Simulation summary

Task: estimate the B3LYP result for ordered SnS₀.₆Se₁.₄ (#8).
Answer: computed E_gap 1.55 eV

Q: What does DFT (PBE) give for SrSnHfTiO6 (F-43m)?
A: The computed E_gap is 2.40 eV.

Q: What does DFT (r2SCAN) give for lithium caesium sulphate (#173)?
A: The computed E_gap is 6.04 eV.

Measurements on MgZn3O4 (alloy, P63mc) find a band gap of 3.83 eV (film, optical absorption).
Task: estimate the HSE06@PBE result for MgZn3O4 (P3m1).
Answer: computed E_gap 2.82 eV

Measurements on unstrained Ta2O5 (phase not stated) find a band gap of 4.1 eV (approximate value).
Q: What does HSE06@PBE give for ditantalum pentoxide (#8) (+0.75% [001]/[010] shear strain)?
A: The computed E_gap is 5.06 eV.

Task: estimate the DFT-LDA result for CuZn₃O₄ (#6).
Answer: computed E_gap 0.00 eV

Q: What does DFT-LDA give for sodium lanthanum titanate (#25) (external pressure of 5 GPa)?
A: The computed E_gap is 1.99 eV.

Task: estimate the DFT (r2SCAN) result for Mo3VS8 (Pmm2).
Answer: computed E_gap 0.00 eV

Experiment gives unstrained W0.5Mo0.5S2 (alloy, P63/mmc) a band gap of 1.4 eV (photoluminescence at ambient conditions).
Task: estimate the HSE06@PBE result for ordered W₀.₅Mo₀.₅S₂ (#187) (+2% biaxial strain parallel to (0001), zero out-of-plane strain).
Answer: computed E_gap 1.19 eV

Q: What does LAK give for PbHg₄S₅ (#44) (+2% biaxial strain parallel to (100), zero out-of-plane strain)?
A: The computed E_gap is 0.97 eV.

Task: estimate the PBE+rVV10L result for MnFe₅Sn₂Ge₂ (#8).
Answer: computed E_gap 0.00 eV

Task: estimate the hybrid DFT (HSE06) result for CdHgSSe (#156).
Answer: computed E_gap 0.39 eV